1. SnAg2BaSe2STe (P1, triclinic): PBEsol lattice constant a 6.562 Å, lattice constant b 6.488 Å, lattice constant c 6.727 Å, density 5.904 g/cm³, mean distance to the nearest neighbour 2.613 Å, mean distance from Se to its 2 nearest neighbours 2.548 Å
2. Rh6In3B2Sn2 (P-62m, hexagonal): r²SCAN lattice constant a 6.564 Å, lattice constant c 5.622 Å
3. Bi2La3Te (Immm, orthorhombic): r²SCAN lattice constant a 4.676 Å, lattice constant b 6.604 Å, lattice constant c 14.01 Å, density 7.387 g/cm³, mean distance to the nearest neighbour 3.294 Å, shortest distance between two atoms 3.290 Å
4. Al3Sc3SiN5 (Cm, monoclinic), far configuration: PBEsol lattice constant a 10.84 Å, lattice constant b 6.542 Å, lattice constant c 9.169 Å, shortest distance between the two Si atoms 3.925 Å
5. KAgF4 (I4/mcm), Au substituting for Ag, 1 in 4: HSE06 lattice constant a 6.028 Å, lattice constant c 11.56 Å, mean distance from the doped site to its 4 nearest neighbours 1.921 Å, change in volume per atom 0.897 %
6. ordered InAs0.5Sb0.5 (P1, triclinic), substitutional Ge impurity at the In site (site 2 of 4), 1 in every 16 substituted: r²SCAN lattice constant a 4.460 Å, lattice constant b 7.746 Å, lattice constant c 7.773 Å, mean distance from the doped site to its 4 nearest neighbours 2.658 Å
7. SrBa2S3 (P-3m1, trigonal), substitutional Ca impurity at the Ba site, 1 in every 18 substituted: r²SCAN lattice constant a 4.434 Å, lattice constant c 10.89 Å, mean distance from the doped site to its 6 nearest neighbours 3.024 Å, change in volume per atom -1.083 %
8. Fe3Ge (Fm-3m, cubic), substitutional Mo impurity at the Fe site (next to 4 Fe and 4 Ge), 1 in every 24 substituted: r²SCAN lattice constant a 5.779 Å, mean distance from the doped site to its 8 nearest neighbours 2.581 Å, change in volume per atom 1.417 %
9. MoV2Se6 (P-1, triclinic), substitutional Ta impurity at the Mo site, 1 in every 4 substituted: r2SCAN+D3(BJ) lattice constant a 3.329 Å, lattice constant b 7.425 Å, lattice constant c 8.095 Å, mean distance from the doped site to its 6 nearest neighbours 2.567 Å, change in volume per atom 0.835 %
10. Sc4Ru7Ge6 (Im-3m), As substituting for Ge, 1 in 12: r²SCAN lattice constant a 8.109 Å, mean distance from the doped site to its 5 nearest neighbours 2.520 Å, change in volume per atom -0.024 %
11. Zn4BeS5 (I-4m2, tetragonal): PBEsol lattice constant a 3.704 Å, lattice constant c 26.45 Å, density 3.943 g/cm³, mean distance to the nearest neighbour 2.261 Å, shortest distance between two atoms 2.157 Å
12. Co9MoTi2 (R3m, rhombohedral): r²SCAN lattice constant a 5.026 Å, lattice constant c 18.32 Å
13. La3Ag2Zn (P4/mmm): r²SCAN lattice constant a 3.796 Å, lattice constant c 11.36 Å, density 7.080 g/cm³, mean distance to the nearest neighbour 3.269 Å, shortest distance between two atoms 3.233 Å
14. YVO3 (Pnma): PBEsol lattice constant a 5.577 Å, lattice constant b 7.524 Å, lattice constant c 5.202 Å; vs lab value: a = 5.593 Å (quoted experimental value, on the paper's own axes)
15. Ga3FeSc (Pm-3m, cubic), substitutional Si impurity at the Ga site (10-fold site), 1 in every 18 substituted: r²SCAN lattice constant a 6.102 Å, mean distance from the doped site to its 10 nearest neighbours 2.650 Å, change in volume per atom -0.429 %
16. L12 Rh3V, substitutional Ta impurity at the vanadium site, 1 in every 8 substituted: r²SCAN lattice constant a 3.786 Å, mean distance from the doped site to its 12 nearest neighbours 2.710 Å, change in volume per atom 0.973 %
17. Zn4SSeTe2 (Pmm2, orthorhombic): HSE06 lattice constant a 4.149 Å, lattice constant b 8.305 Å, lattice constant c 5.832 Å
18. Cr3C2 (R-3c), V substituting for Cr, 1 in 24: r²SCAN lattice constant a 4.875 Å, lattice constant c 13.60 Å, mean distance from the doped site to its 4 nearest neighbours 2.024 Å, change in volume per atom 0.405 %
19. CrGaSe3 (Cc), Pb substituting for Cr, 1 in 6: r2SCAN+rVV10 lattice constant a 3.828 Å, lattice constant b 19.55 Å, lattice constant c 6.226 Å, mean distance from the doped site to its 6 nearest neighbours 2.866 Å, change in volume per atom 4.179 %
20. Bi2AuLa (P4/nmm, tetragonal), substitutional Ba impurity at the La site, 1 in every 8 substituted: r²SCAN lattice constant a 4.708 Å, lattice constant c 10.33 Å, mean distance from the doped site to its 12 nearest neighbours 3.556 Å, change in volume per atom 1.583 %
21. Pt2B, (010) surface slab, around 8 Å in thickness: PBEsol lattice constant a 3.261 Å, lattice constant b 4.242 Å, mean distance to the nearest neighbour 2.110 Å, height between the outermost atoms 7.118 Å
22. ZrHf4S5Se5 (Cm, monoclinic): HSE06+D3 lattice constant a 13.93 Å, lattice constant b 3.686 Å, lattice constant c 14.17 Å, density 6.209 g/cm³, mean distance to the nearest neighbour 2.575 Å, β of the conventional cell 91.44 °
23. Ir4TiLa2Ge3 (P-4m2, tetragonal): r²SCAN lattice constant a 4.191 Å, lattice constant c 10.71 Å
24. Zn4Se3Te (Amm2), Bi substituting for Te, 1 in 4: r²SCAN lattice constant a 4.045 Å, lattice constant b 8.215 Å, lattice constant c 11.68 Å, mean distance from the doped site to its 4 nearest neighbours 2.628 Å, change in volume per atom 0.413 %
25. Pd6Ge2As (P-62m, hexagonal): r²SCAN lattice constant a 6.763 Å, lattice constant c 3.447 Å, density 10.44 g/cm³, mean distance to the nearest neighbour 2.535 Å, shortest distance between two atoms 2.477 Å
26. Al5Co2 (P63/mmc, hexagonal), substitutional Ga impurity at the Al site (next to 10 Al and 3 Co), 1 in every 20 substituted: r²SCAN lattice constant a 7.610 Å, lattice constant c 7.523 Å, mean distance from the doped site to its 13 nearest neighbours 2.797 Å, change in volume per atom 0.039 %
27. Mo5Ir4Rh (P4/mmm), W substituting for Mo (site 2 of 3), 20% W: r²SCAN lattice constant a 2.750 Å, lattice constant c 19.48 Å, mean distance from the doped site to its 12 nearest neighbours 2.752 Å, change in volume per atom 0.200 %
28. Rh5Ru7 (P3m1, trigonal), substitutional Fe impurity at the Rh site (site 4 of 5), dopant: Fe, 20%: r²SCAN lattice constant a 2.701 Å, lattice constant c 25.63 Å, mean distance from the doped site to its 12 nearest neighbours 2.664 Å, change in volume per atom -0.664 %
29. Ni2Pt7 (P-31m, trigonal), substitutional Au impurity at the Ni site, 1 in every 6 substituted: r²SCAN lattice constant a 4.775 Å, lattice constant c 6.730 Å, mean distance from the doped site to its 12 nearest neighbours 2.767 Å, change in volume per atom 1.427 %
30. Ca5As4P4 (C2/m, monoclinic): r²SCAN lattice constant a 7.038 Å, lattice constant b 12.19 Å, lattice constant c 7.626 Å
31. SnCrO2 (R-3m, rhombohedral), substitutional F impurity at the O site, 1 in every 14 substituted: r²SCAN lattice constant a 3.072 Å, lattice constant c 20.01 Å, mean distance from the doped site to its 3 nearest neighbours 2.099 Å, change in volume per atom 2.822 %
32. Ni7V (Amm2, orthorhombic): r²SCAN lattice constant a 4.006 Å, lattice constant b 4.948 Å, lattice constant c 8.577 Å, density 9.019 g/cm³, mean distance to the nearest neighbour 2.457 Å, mean distance from V to its 12 nearest neighbours 2.471 Å